DFT results

MACE-MPA-0 (machine-learned potential) run on Zr₃Pd₄Sb₂As₂ (space group I-42m) (remark: without LO-TO splitting) finished: highest-frequency Γ mode without LO–TO splitting = 191 cm-1
HSE run on In₃Ag₂Co₂Sb₃ (space group P3m1), -1.2% axial strain in the [1-100] direction finished: near-Fermi-level density of states (DOS, window half-width ≈ 0.2 eV) = 0.369 states/eV per atom, elastic strain energy = 0.435 meV per atom, uniaxial stress (tension positive) = -0.611 GPa
PET-OMat-S (machine-learned potential) run on Hf₂Si₅C₇ (space group R3m) finished: incompressibility = 176 GPa
r²SCAN run on ScV₂ (space group P6/mmm) finished: near-Fermi-level density of states (DOS, window half-width ≈ 0.2 eV) = 0.809 states/eV per atom, mean Fermi speed = 3.193 10⁵ m/s, modulus of rigidity (Hill average) = 50.58 GPa, isotropic Young's modulus in the Voigt–Reuss–Hill (VRH) scheme = 133.5 GPa, C11 = 203.8 GPa, C12 = 105.0 GPa
DFT-LDA run on CoNi2CuSn4 (space group P3m1), +2.25% shear strain between [0001] and [11-20] finished: near-Fermi-level density of states (DOS, window half-width ≈ 0.2 eV) = 0.574 states/eV per atom, elastic strain energy = 2.359 meV per atom, τ_shear = 2.042 GPa
HSE06+D3 run on C14H12F4At2N2 (space group P21/c) (remark: doubtful: two programs disagree under rVV10) finished: electron effective mass = 2.34 m_e
r²SCAN+rVV10 run on Na₂La₂NCl₅ (space group I4/mmm) (remark: doubtful: it includes the strain energy of another functional's geometry) finished: E_form = -1.98 eV/atom
r²SCAN run on CaPb₂S₃ (space group I4/mmm) finished: E_form = -1.26 eV/atom
BEEF-vdW run on CoIr3Ga4 (space group Im-3m) finished: E_form = -0.33 eV/atom
vdW-DF run on C₁₆H₄F₆P₂Se₂ (space group P-1) finished: electron effective mass = 4.77 m_e
r²SCAN0 run on CsRbPtH₄ (space group I-4m2), +2% strain along [100], no Poisson relaxation finished: calculated Eg (direct) = 4.577 eV
r²SCAN run on MnCu4S5 (space group I-4) (remark: doubtful: the smearing may have much effect on the result) finished: magnetic moment = 0.11 μB per atom
HISS run on ZrFe₄Al₈ (space group I4/mmm), pressure: 5 GPa finished: near-Fermi-level density of states (DOS, window half-width ≈ 0.4 eV) = 0.290 states/eV per atom, spin polarization near the Fermi level = -22.78 %, largest single-site spin moment (m_max) = 2.610 Bohr magnetons
r²SCAN run on Sr4CuAg3Zn2 (space group Cm), -1% biaxial strain in the (001) plane finished: mean atomic volume = 26.3 Å³ per atom
r²SCANh run on CH₂Br₂ (space group C2/c) finished: calculated bandgap energy = 5.28 eV
GGA-PBEsol run on Hg3RbNa2BiAs (space group P3m1) finished: E_form = -0.18 eV/atom
r²SCAN run on MoCo₄Ga₃ (space group P4/mmm) (remark: without LO-TO splitting) finished: highest-frequency Γ mode without LO–TO splitting = 277 cm-1
r²SCAN run on UAu₂Si₂ (space group P4/nmm) (remark: not the ground state) finished: near-Fermi-level density of states (DOS, window half-width ≈ 0.2 eV) = 0.817 states/eV per atom, spin polarization near the Fermi level = 66.41 %, largest single-site spin moment (m_max) = 2.559 Bohr magnetons; vs experiment: UAu2Si2 (tetragonal ThCr2Si2 type, I4/mmm): ordered moment = 0.9 μB (single crystal, for U, 2 K, single-crystal neutron diffraction with bulk magnetization)
r²SCAN+D3(BJ)-ATM run on C2N2O6S2 (space group C2/c) finished: E_form = -0.67 eV/atom
r²SCAN run on ScFe₂CoC (space group P4/mmm) (remark: doubtful: the cell is unstable against strain in DFT) finished: C11 = 85.68 GPa, C12 = 141.5 GPa, C13 = 64.00 GPa, C33 = 227.4 GPa, C44 = -95.95 GPa
r²SCANh run on CoB4O7 (space group Cmcm), spins ferromagnetic finished: largest single-site spin moment (m_max) = 2.748 Bohr magnetons
GLLB-SC run on NaFeAlH₆ (space group P312), under biaxial strain of +1.5% in the (0001) plane (remark: doubtful) finished: directionally averaged hole effective mass (harmonic mean) = 8.173 m_e
SevenNet-0 (machine-learned potential) run on FeAl₅ (space group P-62m) finished: C44 = 33.51 GPa, Poisson's ratio (Hill) = 0.339, longitudinal sound velocity vl (polycrystalline) = 6.687 km s⁻¹, isotropic aggregate VS = 3.299 km s⁻¹, elastic Debye temperature θD = 453.1 K
r²SCAN run on ScPt₃Ge (space group P4mm) finished: incompressibility = 138 GPa